Calculated properties

| Crystal | Symmetry | System | Theory | Remark | Result | experiment |
|---|---|---|---|---|---|---|
| osbornite (TiN) | - | - | MS2 | - | zone-center transverse-optic mode frequency ω$_{TO}$ 546 cm^-1 | - |
| blue gold (AuIn$_2$) | - | - | PBE0 | - | a-axis lattice constant 6.571 angstrom | a = 6.502 Å (fluorite) |
| tetragonal BaC$_2$ | #139 | - | PBE0 | - | calculated bandgap 3.60 eV | - |
| TmNi2B2C | I4/mmm | - | BEEF-vdW | - | formation energy per atom -0.50 eV per atom | - |
| K2Mg(CO3)2 | R-3m | - | PBE+D3 | - | bulk elastic modulus 59 GPa | bulk modulus 57 GPa (single crystal, synchrotron single-crystal XRD in a diamond-anvil cell) |
| 2H-MoSe$_2$ | #194 | - | hybrid DFT (HSE06) | - | calculated bandgap 1.93 eV | band gap 1.1 eV (2H, indirect) |
| Sr$_2$Si$_5$N$_8$ | #31 | - | rev-vdW-DF2 | - | a-axis lattice constant 5.727 angstrom; lattice parameter b 6.842 angstrom; cell length c 9.371 angstrom | - |
| Na$_2$CdGe$_2$Se$_6$ | #9 | - | r²SCAN+D4 | - | formation energy per atom -0.72 eV per atom | - |
| hexagonal LuMnO$_3$ | #185 | - | r²SCAN+D3 | - | calculated bandgap 1.01 eV | band gap 1.1 eV (single crystal, onset of optical conductivity) |
| rock-salt EuSe | Fm-3m | - | revPBE | the same as its TO mode, since it is a metal in this method | LO(Γ) frequency 123 cm^-1 | zone-centre LO phonon 182 cm⁻¹ (face centered cubic) |
| PtSe$_2$ | #164 | on the r2SCAN structure | B3LYP | it relaxed far from the starting structure | calculated smallest direct band-gap energy E$_g$,dir 1.61 eV | - |
| Zr$_5$Ge$_3$ | #193 | - | optB88-vdW | - | mean atomic volume 19.9 A^3/atom | - |